First-principles data

Crystal & Symmetry & Case & Method & Remark & Result & measured \\
\hline
In1 N4 Sc3 & Pm-3m & - & GGA-PBE & - & modulus of rigidity (Hill average) 129.9 GPa; E_VRH 316.9 GPa; second-order elastic constant C12 115.8 GPa; second-order elastic constant C44 146.5 GPa; transverse elastic wave velocity in the polycrystal 4.937 km/s & - \\
C2 Ge1 Pb1 & P3m1 & - & GGA-PBEsol & - & modulus of rigidity (Hill average) 88.05 GPa; E_VRH 215.6 GPa; second-order elastic constant C11 252.7 GPa; second-order elastic constant C12 72.50 GPa; second-order elastic constant C13 52.79 GPa; second-order elastic constant C33 313.1 GPa & - \\
InAlSb2 & R3m & - & r²SCAN & - & modulus of rigidity (Hill average) 27.05 GPa; E_VRH 68.49 GPa; energy relative to the P3m1 phase -3.67 meV per atom; νH 0.266; estimated Vickers hardness (empirical correlation) 4.085 GPa & - \\
Bi2 Li1 Na1 O6 & R3 & - & MACE-MPA-0 (machine-learned potential) & - & modulus of rigidity (Hill average) 49.55 GPa; E_VRH 125.0 GPa; second-order elastic constant C11 149.1 GPa; second-order elastic constant C12 53.03 GPa; second-order elastic constant C13 58.70 GPa; second-order elastic constant C33 146.2 GPa & - \\
Bi2 Se4 Sn1 & Cccm & - & GFN1-xTB (tight binding) & - & modulus of rigidity (Hill average) 36.44 GPa; E_VRH 94.86 GPa; ω_max(Γ) of the simulation cell 198.1 cm⁻¹; total-energy difference E − E(ordered I-4m2) 17.76 meV per atom; νH 0.302; polycrystalline longitudinal sound velocity 4.021 km/s & - \\
zinc blende InN & - & - & GFN1-xTB (tight binding) & - & modulus of rigidity (Hill average) 30.68 GPa; E_VRH 81.31 GPa; E − EWZ -9.43 meV per atom; νH 0.325; estimated Vickers hardness (empirical correlation) 4.632 GPa; polycrystalline longitudinal sound velocity 4.392 km/s & InN (wurtzite, P63mc): Knoop hardness 1140 kgf/mm² \\
In2TeS & R-3m & - & SevenNet-0 (machine-learned potential) & - & modulus of rigidity (Hill average) 5.23 GPa; E_VRH 15.16 GPa; second-order elastic constant C11 57.28 GPa; second-order elastic constant C12 51.58 GPa; second-order elastic constant C13 42.70 GPa; second-order elastic constant C33 62.85 GPa & - \\
Sn3C2Ge & Imm2 & - & MACE-MPA-0 (machine-learned potential) & - & modulus of rigidity (Hill average) 34.88 GPa; E_VRH 92.90 GPa & - \\
rock salt PbSe & - & - & GGA-PBEsol & - & modulus of rigidity (Hill average) 30.46 GPa; E_VRH 76.94 GPa; second-order elastic constant C11 139.1 GPa; second-order elastic constant C12 11.54 GPa; second-order elastic constant C44 17.65 GPa & shear modulus 25.3 GPa (300 K, from measured sound speeds, ultrasonic pulse-echo), Young's modulus 65.2 GPa (300 K, ultrasonic pulse-echo), C11 123.7 GPa (300 K), C12 19.3 GPa (rock salt, 298 K), C44 15.9 GPa (rock salt, 298 K) \\
rock-salt BaSe & Fm-3m & - & GGA-PBE & - & modulus of rigidity (Hill average) 21.46 GPa; E_VRH 53.63 GPa; second-order elastic constant C11 80.49 GPa; second-order elastic constant C12 13.29 GPa; second-order elastic constant C44 15.77 GPa & - \\
MnFe & Pm-3m & - & PET-OMat-S (machine-learned potential) & - & modulus of rigidity (Hill average) 80.52 GPa; E_VRH 215.4 GPa; second-order elastic constant C11 275.4 GPa; second-order elastic constant C12 193.4 GPa; second-order elastic constant C44 126.3 GPa; νH 0.337 & - \\
Rb2K3Cl5 & C2/m & - & SevenNet-0+D3(BJ) (machine-learned potential) & - & modulus of rigidity (Hill average) 10.16 GPa; E_VRH 26.47 GPa; νH 0.302; polycrystalline longitudinal sound velocity 3.618 km/s; transverse elastic wave velocity in the polycrystal 1.926 km/s; ΘD (elastic) 210.4 K & - \\
La1 Pd3 Se4 & Pm-3n & - & PET-MAD-S 1.6 (machine-learned potential) & - & modulus of rigidity (Hill average) 28.90 GPa; E_VRH 78.86 GPa; second-order elastic constant C11 143.3 GPa; second-order elastic constant C12 73.60 GPa; second-order elastic constant C44 25.51 GPa; νH 0.364 & - \\
zinc blende ZnO & - & - & PBEsol+D3 & - & modulus of rigidity (Hill average) 18.51 GPa; E_VRH 53.03 GPa; energy relative to the P42/mnm phase -33.31 meV per atom; νH 0.433; polycrystalline longitudinal sound velocity 5.197 km/s & ZnO (P63mc): Young's modulus 125 GPa (polycrystal, 298 K), Poisson's ratio 0.36 (polycrystal, 298 K); ZnO (hexagonal, point group 6mm, P63mc): longitudinal speed of sound 6400 m/s, or 6.4 km/s (single crystal, extensional mode); ZnO (wurtzite, P63mc): shear modulus 46 GPa (Voigt average from measured single-crystal stiffnesses) \\
ZrTi2N3 & Cmcm & - & PET-OMat-S (machine-learned potential) & - & modulus of rigidity (Hill average) 134.7 GPa; E_VRH 342.6 GPa; ω_max(Γ) of the simulation cell 580.7 cm⁻¹; total-energy difference E − E(ordered I4/mmm) 3.345 meV per atom; νH 0.272; polycrystalline longitudinal sound velocity 8.471 km/s & - \\
Co & Fm-3m & - & SevenNet-l3i5 (machine-learned potential) & - & modulus of rigidity (Hill average) 63.02 GPa; E_VRH 156.1 GPa; second-order elastic constant C11 131.9 GPa; second-order elastic constant C12 83.32 GPa; second-order elastic constant C44 116.8 GPa & Young's modulus 199.7 GPa (β (fcc), 298 K), C11 225 GPa (298 K), C12 160 GPa (298 K), C44 92 GPa (298 K); Co (P63/mmc): shear modulus 76.5 GPa \\
La4 N2 O3 & Pnnm & - & MACE-MPA-0+D3(BJ) (machine-learned potential) & - & modulus of rigidity (Hill average) 28.73 GPa; E_VRH 77.91 GPa & - \\
Ge7 Sn1 & P-43m & - & LDA & - & modulus of rigidity (Hill average) 47.87 GPa; E_VRH 116.0 GPa; second-order elastic constant C11 114.8 GPa; second-order elastic constant C12 42.96 GPa; second-order elastic constant C44 58.00 GPa; νH 0.211 & - \\
Cd2 Ga1 In3 O8 & R-3m & - & MACE-MPA-0 (machine-learned potential) & - & modulus of rigidity (Hill average) 46.41 GPa; E_VRH 124.6 GPa; second-order elastic constant C11 210.0 GPa; second-order elastic constant C12 105.3 GPa; second-order elastic constant C13 86.22 GPa; second-order elastic constant C33 207.0 GPa & - \\
bcc Na & - & - & MACE-MPA-0 (machine-learned potential) & - & modulus of rigidity (Hill average) 2.60 GPa; E_VRH 6.97 GPa; second-order elastic constant C11 8.15 GPa; second-order elastic constant C12 6.91 GPa; second-order elastic constant C44 6.01 GPa; νH 0.341 & shear modulus 2.53 GPa (bcc, 298 K), Young's modulus 6.8 GPa (bcc), C11 7 GPa (bcc, single crystal, 298 K), C12 6.25 GPa (single crystal, 298 K), C44 4.19 GPa (single crystal, 299 K, low reliability), Poisson's ratio 0.315 \\
Cd1 O4 Sn2 Zn1 & Pm & - & MACE-MPA-0 (machine-learned potential) & - & modulus of rigidity (Hill average) 15.25 GPa; E_VRH 41.72 GPa; νH 0.368; polycrystalline longitudinal sound velocity 3.467 km/s; transverse elastic wave velocity in the polycrystal 1.583 km/s; ΘD (elastic) 209.3 K & - \\
Al9 Ni1 & P-6m2 & - & EAM (force field) & - & modulus of rigidity (Hill average) 27.15 GPa; E_VRH 73.33 GPa; second-order elastic constant C11 136.2 GPa; second-order elastic constant C12 72.14 GPa; second-order elastic constant C13 53.15 GPa; second-order elastic constant C33 114.1 GPa & - \\
In1 N3 Sc2 & I4/mmm & - & SevenNet-l3i5 (machine-learned potential) & - & modulus of rigidity (Hill average) 108.2 GPa; E_VRH 271.8 GPa; second-order elastic constant C11 344.9 GPa; second-order elastic constant C12 104.8 GPa; second-order elastic constant C13 117.0 GPa; second-order elastic constant C33 302.9 GPa & - \\
V2C & Fd-3m & - & GFN1-xTB (tight binding) & doubtful: the cell is unstable against strain in DFT & modulus of rigidity (Hill average) 42.77 GPa; E_VRH 115.3 GPa; second-order elastic constant C11 175.9 GPa; second-order elastic constant C12 101.4 GPa; second-order elastic constant C44 46.89 GPa & - \\
O4 S2 Sn2 Ti1 Zr1 & I4mm & - & MACE-MPA-0 (machine-learned potential) & - & modulus of rigidity (Hill average) 34.26 GPa; E_VRH 90.39 GPa; second-order elastic constant C11 177.2 GPa; second-order elastic constant C12 37.33 GPa; second-order elastic constant C13 53.54 GPa; second-order elastic constant C33 115.9 GPa & - \\
Ir1 O8 Ti1 W2 & Cmm2 & - & PET-OMat-S (machine-learned potential) & doubtful: it relaxed to a cell whose proportions differ from the given one's by over 8% & modulus of rigidity (Hill average) 80.54 GPa; E_VRH 215.8 GPa; νH 0.340; polycrystalline longitudinal sound velocity 6.145 km/s; transverse elastic wave velocity in the polycrystal 3.028 km/s; ΘD (elastic) 447.2 K & - \\
Cd4 Se1 Te6 Zn3 & Cm & - & PET-MAD-S 1.6 (machine-learned potential) & - & modulus of rigidity (Hill average) 17.25 GPa; E_VRH 45.56 GPa & - \\
zinc blende ZnTe & - & - & WC & - & modulus of rigidity (Hill average) 24.38 GPa; E_VRH 63.10 GPa; second-order elastic constant C11 72.15 GPa; second-order elastic constant C12 40.60 GPa; second-order elastic constant C44 32.63 GPa & shear modulus 23.5 GPa, Young's modulus 61.3 GPa (bulk sample, nanoindentation), C11 71.3 GPa (300 K), C12 40.7 GPa (300 K), C44 31.15 GPa (cubic, single crystal, 298 K) \\
InAs & P63mc & on the lattice of InP & MACE-MPA-0+D3(BJ) (machine-learned potential) & - & modulus of rigidity (Hill average) 17.52 GPa; E_VRH 49.26 GPa; second-order elastic constant C11 110.6 GPa; second-order elastic constant C12 86.78 GPa; second-order elastic constant C13 61.32 GPa; second-order elastic constant C33 147.4 GPa & unstrained InAs (F-43m): shear modulus 30.5 GPa (isotropic average), Young's modulus 74 GPa \\
hexagonal CdSe & - & - & PET-OMat-S (machine-learned potential) & - & modulus of rigidity (Hill average) 15.83 GPa; E_VRH 42.53 GPa; second-order elastic constant C11 67.70 GPa; second-order elastic constant C12 37.60 GPa; second-order elastic constant C13 30.33 GPa; second-order elastic constant C33 74.55 GPa & shear modulus 15.3 GPa, Young's modulus 50 GPa, C11 70.46 GPa (hexagonal, single crystal, 298 K), C12 46.09 GPa (single crystal, 298 K), C13 39.3 GPa (hexagonal, single crystal, constant electric field), C33 83.6 GPa (hexagonal) \\
Hf1 S1 Se1 & P3m1 & - & LDA & - & modulus of rigidity (Hill average) 32.19 GPa; E_VRH 78.09 GPa; second-order elastic constant C11 143.3 GPa; second-order elastic constant C12 29.61 GPa; second-order elastic constant C13 12.86 GPa & - \\
Mg3Sb2 & P-3m1 & - & GGA-PBEsol & - & modulus of rigidity (Hill average) 19.26 GPa; E_VRH 50.63 GPa; second-order elastic constant C11 76.48 GPa; second-order elastic constant C12 39.54 GPa; second-order elastic constant C13 23.90 GPa & shear modulus 15.7 GPa (resonant ultrasound spectroscopy), Young's modulus 41 GPa (approximate value) \\